First-principles data

## Pb2HfTiO6 in P4/mmm, No. 123
MACE-MPA-0 (machine-learned potential) results
bulk elastic modulus: 173 GPa

## α2-Ti3Ga
r2SCAN+rVV10 results
calculated VBM–CBM gap: 0.00 eV

## Sn2WMoS8 in Pmm2, No. 25
rVV10 results
calculated VBM–CBM gap: 0.00 eV

## Pt4SiGe3 in Pm, No. 6
GGA-PBEsol results
average nearest-neighbor distance at the 10-coordinate Pt site: 2.719 Å

## FeB4 in Pnnm, at 10 GPa
GGA-PBEsol results
N(E) within ~0.2 eV of E_F: 0.320 states/eV per atom

## TiNb3Cu6Al2 in P-3m1
PET-OMat-S (machine-learned potential) results
bulk elastic modulus: 148 GPa

## Li2CdSiO4 in C2/m, -1.2% biaxial strain in the (001) plane
GGA-PBE results
CBM effective mass: 0.43 m0

## Pb2TaTiO6 in Fm-3m, No. 225
MACE-MPA-0 (machine-learned potential) results
remark: without LO-TO splitting
maximum zone-center phonon frequency (no LO-TO splitting): 652 cm⁻¹

## Au2Pb in Fd-3m, +1.6% biaxial strain in the (001) plane
GGA-PBEsol results
remark: doubtful: the k-mesh, or the interpolation on it, may be too coarse
strain energy: 3.965 meV/atom
mean in-plane stress σ_∥ (positive = tensile): 1.868 GPa

## ZrTi3O8 in P-4m2, No. 115, -3.6% biaxial strain parallel to (110)
rev-vdW-DF2 results
calculated E_g^dir: 2.038 eV

## titanium nitride, under uniaxial strain of -1% in the [001] direction
GGA-PBE results
wavenumber of the lowest-lying optical phonon at the Brillouin zone centre (negative if imaginary): 502.2 cm⁻¹

## Ca2CuSbO4 in P4/mmm, No. 123
GGA-PBE results
mean atomic volume: 14.0 Å^3/atom

## Ag3Sb in Pmm2, No. 25
MACE-MPA-0 (machine-learned potential) results
mean atomic volume: 20.2 Å^3/atom
observed: volume 18.69 Å³/atom (diffraction)

## CoNiSi2 in Pmn21, No. 31, +2% biaxial strain parallel to (001)
GGA-PBE results
N(E) within ~0.2 eV of E_F: 0.332 states/eV per atom

## rock-salt tantalum carbide in Fm-3m, No. 225, at 3 gigapascals
GGA-PBEsol results
mean atomic volume: 10.9 Å^3/atom
observed: TaC (Fm-3m) at ambient pressure: volume 11.04 Å³/atom (diffraction)

## germanium
GFN1-xTB (tight binding) results
mean atomic volume: 24.4 Å^3/atom
observed: volume 22.63 Å³/atom (diffraction)

## Ni2SeS in P-6m2, No. 187, shear strain of +1.8% between the [1-100] and [0001] directions
GGA-PBE results
mean NN distance: 2.406 Å
shortest S–X distance (X in the first shell): 2.381 Å
longest center-to-vertex distance in the S coordination polyhedron: 2.453 Å

## lanthanum yttrium oxide in P3m1, No. 156, +1.2% biaxial strain parallel to (0001)
GW (G0W0@PBE) results
calculated VBM–CBM gap: 5.81 eV

## RuCo3GeSi3 in R3, No. 146, +1.5% biaxial strain parallel to (0001)
GGA-PBEsol results
mean atomic volume: 11.7 Å^3/atom

## ScMnCo in Imma, No. 74
GGA-PBE results
remark: not the ground state
calculated VBM–CBM gap: 0.00 eV

## W4S5Se3 in Pm, +3% biaxial strain in the (001) plane
r2SCAN+D3(BJ) results
longest center-to-vertex distance in the Se coordination polyhedron: 2.553 Å
lattice strain Δd/d_0 of the (001) planes: -1.158 %

## lanthanum ferrite in R3m, No. 160
vdW-DF-C09 results
remark: doubtful: it includes the strain energy of another functional's geometry
formation energy: -2.62 eV per atom
observed: LaFeO3 (Pnma): formation enthalpy -1351 kJ/mol, or -2.801 eV/atom (compiled experimental thermochemistry)

## HfZrTi2O8 in C222, No. 21, +2% biaxial strain parallel to (100)
vdW-DF results
strain energy: 6.068 meV/atom
mean in-plane stress σ_∥ (positive = tensile): 3.554 GPa

## tridymite-type aluminum phosphate in P63mc, No. 186, -2.4% biaxial strain parallel to (0001)
GGA-PBE results
remark: doubtful
directionally averaged hole effective mass (harmonic mean): 1.605 m0
strain energy: 14.21 meV/atom

## CuAu-ordered GaAlAs2 in P-4m2, No. 115
GGA-PBE results
mean atomic volume: 23.7 Å^3/atom

## Zn2SnGeO6 in R3, No. 146
MACE-MPA-0 (machine-learned potential) results
bulk elastic modulus: 184 GPa

## WMoCo6 in P-6m2, +3% uniaxial strain along [11-20], other dimensions held
SevenNet-0 (machine-learned potential) results
strain energy: 11.09 meV/atom
uniaxial stress σ (positive in tension): 9.445 GPa

## IrCo2NiAl4 in Pmm2, No. 25
SevenNet-l3i5 (machine-learned potential) results
mean atomic volume: 12.4 Å^3/atom

## Ta2WMoC4 in Amm2, No. 38, -1.5% biaxial strain parallel to (010)
r²SCAN results
remark: doubtful
strain energy: 11.85 meV/atom

## TaNbN2 in Pmm2, No. 25, at 6 gigapascals
GGA-PBE results
mean atomic volume: 10.7 Å^3/atom

## SrCd2As2 in P-3m1, No. 164
SevenNet-l3i5 (machine-learned potential) results
mean atomic volume: 26.6 Å^3/atom

## NbP in I41md
optB88-vdW results
mean atomic volume: 16.3 Å^3/atom